* Mo₃B₄ (No. 71): DFT (PBEsol) (remark: without LO-TO splitting) top zone-centre optical mode 784 cm^-1
* Hg₄RbCsAs₂ (No. 25): DFT (PBEsol) (remark: without LO-TO splitting) top zone-centre optical mode 129 cm^-1
* FePu₂ (No. 189): PET-OMat-S (machine-learned potential) (remark: without LO-TO splitting) top zone-centre optical mode 101 cm^-1
* Ag₆MnTi (No. 123): MACE-MPA-0 (machine-learned potential) (remark: without LO-TO splitting) top zone-centre optical mode 167 cm^-1
* CaAsP₂ (No. 2): DFT (PBEsol) (remark: doubtful: it relaxed to a cell whose proportions differ from the given one's by over 8%; without LO-TO splitting) top zone-centre optical mode 444 cm^-1
* Zn₈Se₅STe₂ (No. 22): PET-MAD-S 1.6 (machine-learned potential) (remark: without LO-TO splitting) top zone-centre optical mode 235 cm^-1
* SrBaTe₂O₈ (No. 164): DFT (PBEsol) (remark: without LO-TO splitting) top zone-centre optical mode 823 cm^-1
* wurtzite InN (P63mc): r2SCAN meta-GGA (remark: without LO-TO splitting) top zone-centre optical mode 573 cm^-1; vs expt.: InN (F-43m): highest zone-centre phonon = 457 cm⁻¹ (film, Raman scattering)
* Ni₂Ba₃O₅ (No. 65): rigid-ion Morse (force field) (remark: doubtful: it relaxed to a cell whose proportions differ from the given one's by over 8%; without LO-TO splitting) top zone-centre optical mode 536 cm^-1
* Fe7Ge (I4/mmm): PET-OMat-S (machine-learned potential) (remark: without LO-TO splitting) top zone-centre optical mode 300 cm^-1
* C₅H₅BrNO₄Re (No. 2), under an applied pressure of 3 GPa: rVV10 (remark: without LO-TO splitting) top zone-centre optical mode 3242 cm^-1
* Fe3PdNi12 (P4/mmm): PET-OMat-S (machine-learned potential) (remark: without LO-TO splitting) top zone-centre optical mode 279 cm^-1
* CaMgLa2O5 (Immm): MACE-MPA-0 (machine-learned potential) (remark: without LO-TO splitting) top zone-centre optical mode 730 cm^-1
* Sn₃CuRh (No. 107): PET-OMat-S (machine-learned potential) (remark: without LO-TO splitting) top zone-centre optical mode 157 cm^-1
* Hg₂U (No. 191), (0001) biaxial strain, ε∥ = +3.6%, ε⊥ = 0: MACE-MPA-0 (machine-learned potential) (remark: without LO-TO splitting) top zone-centre optical mode 95 cm^-1
* Ni₃Ca₂ (No. 164): r2SCAN meta-GGA (remark: without LO-TO splitting) top zone-centre optical mode 290 cm^-1